| crystal | space group | case | method | remark | result | experiment |
|---|---|---|---|---|---|---|
| Nd2Ti2O7 | Fd-3m | - | HSE06 | 4f levels left out | calculated least direct gap 4.47 eV | - |
| BaCu2O2 | Fmmm | - | r²SCAN | - | electron effective mass 0.33 electron masses | - |
| TiPN3 | C2/c | share: 14 | PBE0 with 14% exact exchange | - | band gap by PBE0 with 14% exact exchange 2.32 eV | - |
| AgFeSe₂ (silver iron selenide) | Pmc2₁ | - | r²SCAN+rVV10 | - | magnetic moment 0.0 μB per atom | - |
| NaCl-type mercury polonide | - | (311) face | r²SCAN+rVV10 | - | work function 4.7 eV | - |
| ZrCuSiAs-type LaZnAsO | P4/nmm | - | r²SCAN+rVV10 | - | calculated band gap 0.8 eV | optical gap = 1.5 eV (direct allowed; weak absorption tail below 3 eV, assigned with bulk data and calculations, optical absorption) |
| InSn₃Te₄ (indium tin telluride) | Pm3̄m | - | PBEsol with the coupling to phonons | - | Sommerfeld coefficient γ 8.86 mJ/(mol K²) | - |
| LiSi8 | P-6m2 | - | r²SCAN, harmonic | - | lowest optical phonon at Γ (negative if imaginary) by r2SCAN 100 cm⁻¹; highest phonon at Γ without the LO shift by r2SCAN 491 cm⁻¹; lowest phonon among the waves that double the cell (negative if imaginary) by r2SCAN 30 cm⁻¹; most imaginary phonon (negative, or 0 if there is none) by r2SCAN 0 cm⁻¹; top of the phonon spectrum by r2SCAN 491 cm⁻¹; mean phonon frequency by r2SCAN 305 cm⁻¹ | - |
| LaBa₂N₂Cl | Cm | NSP calculation | r²SCAN+rVV10 | - | volume 24 Å³ per atom | - |
| YAgS₂ (yttrium silver sulfide) | Pnma | - | r²SCAN | - | electronic permittivity by r2SCAN 6.28 | - |
| Ni₃HgSnS₂ (nickel mercury tin sulfide) | R3̄m | - | r²SCAN | - | lowest plasma frequency of any direction 1.45 eV; highest plasma frequency of any direction 2.34 eV; root-mean-square Fermi velocity 2.57 10⁵ m/s; resistivity times mean free path 33.8 10⁻¹⁶ Ω m²; resistivity times mean free path, along the best axis 27.0 10⁻¹⁶ Ω m²; resistivity times mean free path, along the worst axis 67.8 10⁻¹⁶ Ω m² | - |
| intermetallic ZrCoSn | P6̄2m | - | r²SCAN | - | volume 18 Å³ per atom | volume = 17.48 Å³/atom (diffraction) |
| intermetallic RuRhAl₂ | Fm3̄m | - | r²SCAN | - | volume 13 Å³ per atom | - |
| CuIn | P6/mmm | - | linear response in r²SCAN | - | electron-phonon coupling λ 0.33 | - |
| Bi4MgNb2O12 | Fmm2 | - | r²SCAN | - | static dielectric constant 34 | - |
| RbAuH2 | P63/mmc | - | PBEsol | - | calculated least direct gap 3.14 eV | - |